DFT results

When WP2 (space group Cmc21) (+2% biaxial strain in the (001) plane) is calculated with HISS, the density of states within about 0.2 eV of the Fermi energy is 0.151 states/eV per atom, the E_strained − E_unstrained is 16.49 meV per atom and the average in-plane normal stress (+ tensile, − compressive) is 8.904 GPa.

When ZnBa₂O₂Br₂ (space group No. 12) is calculated with r2SCAN, the static ε_r is 10.7.

When Ga₂AgAu₂Sc (space group No. 164) is calculated with PBEsol, the bulk modulus B is 115 GPa.

When AlGaIn₂Sb₃As (space group No. 1) (+1% equibiaxial strain in (001)) is calculated with r2SCAN, the lowest optical-branch frequency at the BZ center (negative for an imaginary mode) is 52.88 1/cm.

We ran r2SCAN on NbSe (space group No. 187) and found that its mean atomic volume is 17.9 Å³/atom.

When Al₄Ga₂P₅As (space group No. 156) is calculated with PBEsol, the average electron effective mass is 0.34 m0.

We ran r2SCAN+D3(BJ) on ScY₃O₆ (space group No. 148) (+2% [11-20] uniaxial strain) and found that its static ε_r is 13.2.

When Ga₃Zr₅HfO₃ (space group No. 8) is calculated with MACE-MPA-0 (machine-learned potential) (remark: doubtful: it relaxed to a cell whose proportions differ from the given one's by over 8%), the mean atomic volume is 16.3 Å³/atom.

We ran optB86b-vdW on Al₂P (space group No. 164) and found that its density of states within about 0.2 eV of the Fermi energy is 0.401 states/eV per atom.

We ran HSE06 on SnCuAu (space group No. 44) and found that its computed band gap is 0.00 eV.

We ran BEEF-vdW on RuPt3 (space group Pm-3m) and found that its lowest optical-branch frequency at the BZ center (negative for an imaginary mode) is 119.9 1/cm.

We ran HSE06 on NiRuW₂ (space group No. 25) (-1% [001] uniaxial strain) and found that its mean atomic volume is 13.8 Å³/atom.

Experimentally, NbKO3 (Amm2) has a = 3.971, b = 5.697, c = 5.72 Å (diffraction, on the paper's own axes) and a density of 4.617 g/cm³ (orthorhombic). When orthorhombic NbKO₃ is calculated with r2SCAN, the a-axis length is 3.966 angstrom, the unit-cell edge length b is 5.715 angstrom, the unit-cell parameter c is 5.741 angstrom, the mass per unit volume is 4.594 g/cc, the mean nearest-neighbour (NN) spacing is 2.071 angstrom and the shortest Nb nearest-neighbour distance is 1.873 angstrom.

We ran r2SCAN on TiNbAs (space group P4/nmm) and found that its density of states within about 0.2 eV of the Fermi energy is 0.631 states/eV per atom, its Drude ħω_p (rms average over x, y and z) is 3.965 eV, its in-plane Drude plasma frequency is 4.372 eV, its Drude plasma frequency for light polarized along c is 2.988 eV, its orientationally averaged ρλ figure of merit is 14.13 10⁻¹⁶ Ω m² and its basal-plane ρλ is 12.54 10⁻¹⁶ Ω m².

When SnSc₂Sb (space group No. 166) is calculated with HISS, the single-crystal elastic constant C13 is 55.80 GPa, the single-crystal elastic constant C33 is 114.9 GPa, the single-crystal elastic constant C44 is 50.01 GPa, the Poisson's ratio (Hill) is 0.348, the v_L (polycrystal) is 4.278 km/s and the polycrystalline transverse sound velocity is 2.067 km/s.

When SnW₂P (space group No. 99) is calculated with HSEsol, the mean atomic volume is 16.0 Å³/atom.

We ran PET-OMat-S (machine-learned potential) on SnCuAg₂ (space group No. 44) (remark: without LO-TO splitting) and found that its highest-frequency Γ mode without LO–TO splitting is 150 1/cm.

We ran rev-vdW-DF2 on Al₃CuRh (space group No. 107) and found that its density of states within about 0.2 eV of the Fermi energy is 0.331 states/eV per atom.

We ran SevenNet-l3i5 (machine-learned potential) on ScPdCuGe2 (space group I-4m2) and found that its single-crystal elastic constant C44 is 25.29 GPa, its Poisson's ratio (Hill) is 0.440, its v_L (polycrystal) is 4.256 km/s, its polycrystalline transverse sound velocity is 1.397 km/s and its Debye temperature Θ_D from the average sound velocity is 185.2 K.

When ScCsS₂ (space group No. 166) is calculated with r2SCAN, the a-axis length is 3.884 angstrom, the unit-cell parameter c is 23.91 angstrom, the mass per unit volume is 3.859 g/cc and the mean nearest-neighbour (NN) spacing is 2.834 angstrom.

We ran rev-vdW-DF2 on Ag₃K₂RbSb₂ (space group No. 166) and found that its formation energy is -0.35 eV/atom.

We ran r2SCAN on BiZnCsF₆ (space group No. 149) (ε_biax = -1.5% in the (10-10) plane, all other strains zero) and found that its mean nearest-neighbour (NN) spacing is 2.165 angstrom, its shortest Zn nearest-neighbour distance is 2.034 angstrom and its longest Zn bond length in the first coordination shell is 2.039 angstrom.

We ran PBEsol on IrPtCu6 (space group P4/mmm) and found that its formation energy is 0.01 eV/atom.

When AlPt₂Pd₂ (space group No. 12) is calculated with LDA (VWN), the density of states within about 0.2 eV of the Fermi energy is 0.807 states/eV per atom.

When WTiN₂ (space group No. 141) is calculated with LDA, the density of states within about 0.2 eV of the Fermi energy is 0.549 states/eV per atom.

We ran r2SCAN on In₂Hg₂Cu₂TeS₅ (space group No. 1) and found that its mean atomic volume is 24.2 Å³/atom.

We ran HISS on HfNi2Si2 (space group I4/mmm) and found that its computed band gap is 0.00 eV.

We ran r2SCAN on MgSe₂ (space group No. 12) and found that its a-axis length is 7.227 angstrom, its unit-cell edge length b is 4.179 angstrom, its unit-cell parameter c is 5.487 angstrom, its mass per unit volume is 4.066 g/cc, its mean nearest-neighbour (NN) spacing is 2.495 angstrom and its mean nearest-neighbour (NN) separation for selenium is 2.379 angstrom.

When LaSn2 (space group P-3m1) is calculated with SG4, the density of states within about 0.2 eV of the Fermi energy is 0.674 states/eV per atom, the ⟨v_F⟩ is 5.354 10⁵ m/s, the Drude ħω_p (rms average over x, y and z) is 4.886 eV, the in-plane Drude plasma frequency is 5.243 eV, the Drude plasma frequency for light polarized along c is 4.078 eV and the orientationally averaged ρλ figure of merit is 13.56 10⁻¹⁶ Ω m².

As measured, unstrained SrTiO3 (Pm-3m) has a volume of 11.85 Å³/atom (diffraction). We ran PET-MAD-S 1.6+D3(BJ) (machine-learned potential) on SrTiO3 (space group P21/m) (-1.5% uniaxial strain along [001]) and found that its mean atomic volume is 16.1 Å³/atom.

We ran MS1 on Y₂CS (space group No. 160) (-1.5% equibiaxial strain in (11-20)) and found that its computed minimum vertical band gap is 0.647 eV.

When Hf3NiN (space group Cmcm) is calculated with optB88-vdW (remark: doubtful: it includes the strain energy of another functional's geometry), the formation energy is -1.11 eV/atom.